First-principles data

* orthorhombic SiSe2: HSE06 calculated Eg (direct) 3.47 eV
* NaBH4 [P4_2/nmc, #137]: r²SCAN calculated Eg (direct) 6.86 eV
* CsCl-type CsBr, after r2SCAN+rVV10 structural relaxation: PBE0 calculated Eg (direct) 6.48 eV; vs measured: band gap 7.3 eV
* BaTe4O9 [C2/c, #15]: HSE06, corrected for spin-orbit coupling calculated Eg (direct) 4.46 eV
* Tl2TeBr6 [P4/mnc]: r²SCAN+D4 calculated Eg (direct) 2.45 eV; vs measured: optical gap 2.06 eV (optical)
* marcasite-type OsAs2: HSE06 calculated Eg (direct) 1.63 eV
* Fe2B2O5 [P-1, #2]: r²SCAN+U calculated Eg (direct) 3.00 eV; vs measured: band gap 3.6 eV (absorption edge from diffuse reflectance)
* zincblende AlAs, structure relaxed at the r²SCAN level: evGW0 calculated Eg (direct) 3.31 eV; vs measured: smallest direct gap 3.13 eV